{"compound": "GaCo2Sm6", "space_group": "Immm", "method": "r2SCAN", "V/N [Å^3/atom]": 26}
{"compound": "In2Al", "space_group": "P-1", "method": "r2SCAN", "V/N [Å^3/atom]": 23}
{"compound": "AgPd2Ni", "space_group": "P4/mmm", "method": "r2SCAN", "V/N [Å^3/atom]": 15}
{"compound": "Al3CdSb5", "space_group": "P21", "method": "r2SCAN+rVV10", "V/N [Å^3/atom]": 31}
{"compound": "NbLaS4", "space_group": "P-1", "method": "r2SCAN+rVV10", "V/N [Å^3/atom]": 22}
{"compound": "AlNbO3", "space_group": "Pmn21", "method": "r2SCAN", "V/N [Å^3/atom]": 11}
{"compound": "Sr2CuNiCoFeN4", "space_group": "P-1", "method": "r2SCAN", "V/N [Å^3/atom]": 15}
{"compound": "Fe3VScLu", "space_group": "Cmc21", "method": "r2SCAN", "V/N [Å^3/atom]": 16}
{"compound": "CuLaO2", "space_group": "P4/mmm", "method": "r2SCAN", "V/N [Å^3/atom]": 13, "observed": "CuLaO2 (R-3m): volume = 18.10 Å³/atom (diffraction)"}
{"compound": "AlMn4Ti3H", "space_group": "Pmmm", "method": "r2SCAN", "V/N [Å^3/atom]": 13}
{"compound": "Ga2CuMn4Hf2C3", "space_group": "Cmcm", "method": "r2SCAN", "V/N [Å^3/atom]": 12}
{"compound": "ordered Zr0.5Ti0.5CrGe", "space_group": "I4mm", "method": "r2SCAN", "V/N [Å^3/atom]": 16}
{"compound": "Co2SiB", "space_group": "P21", "method": "r2SCAN", "V/N [Å^3/atom]": 9}
{"compound": "ordered Sn0.375Ge0.625", "space_group": "I4/mmm", "method": "r2SCAN", "V/N [Å^3/atom]": 23}
{"compound": "TiAg5S4", "space_group": "P-1", "method": "r2SCAN+rVV10", "V/N [Å^3/atom]": 19}
{"compound": "Nb2VS4", "space_group": "Pbcn", "method": "r2SCAN+rVV10", "V/N [Å^3/atom]": 17}
{"compound": "Mo3VMgN6", "space_group": "P-6c2", "method": "r2SCAN", "V/N [Å^3/atom]": 10}
{"compound": "Nb7C2", "space_group": "P-1", "system": "spin-unpolarized", "method": "r2SCAN", "V/N [Å^3/atom]": 16}
{"compound": "YMn2Cm2O4NBr2", "space_group": "P-4m2", "method": "r2SCAN", "V/N [Å^3/atom]": 18}
{"compound": "V2LiO5", "space_group": "Pnma", "method": "r2SCAN+U", "V/N [Å^3/atom]": 12, "observed": "volume = 11.66 Å³/atom (diffraction)"}
{"compound": "MoTi2As5", "space_group": "Cm", "method": "r2SCAN+rVV10", "V/N [Å^3/atom]": 17}
{"compound": "barium monoselenide (BaSe)", "space_group": "Pm-3m", "method": "r2SCAN+rVV10", "V/N [Å^3/atom]": 31, "observed": "BaSe (Fm-3m): volume = 35.94 Å³/atom (diffraction)"}
{"compound": "CoYSr2O5", "space_group": "P-1", "method": "r2SCAN+U", "V/N [Å^3/atom]": 13}
{"compound": "Fe3CrAs3", "space_group": "P21/m", "method": "r2SCAN+rVV10", "V/N [Å^3/atom]": 17}
{"compound": "CoLaC", "space_group": "P42/mmc", "method": "r2SCAN", "V/N [Å^3/atom]": 18}
{"compound": "Ti2Cu2BaKS6", "space_group": "Amm2", "method": "r2SCAN", "V/N [Å^3/atom]": 20}
{"compound": "Na2TcPb", "space_group": "F-43m", "method": "r2SCAN", "V/N [Å^3/atom]": 23}
{"compound": "As9F", "space_group": "P-3", "method": "r2SCAN+rVV10", "V/N [Å^3/atom]": 30}
{"compound": "Bi2Ge2O7", "space_group": "Fd-3m", "method": "SCAN", "V/N [Å^3/atom]": 12}
{"compound": "FePb2Sb", "space_group": "C2/m", "method": "r2SCAN+rVV10", "V/N [Å^3/atom]": 27}
{"compound": "CrScFeYN4", "space_group": "P21/m", "method": "r2SCAN", "V/N [Å^3/atom]": 11}
{"compound": "Mn4MoTa", "space_group": "P63mc", "method": "r2SCAN", "V/N [Å^3/atom]": 14}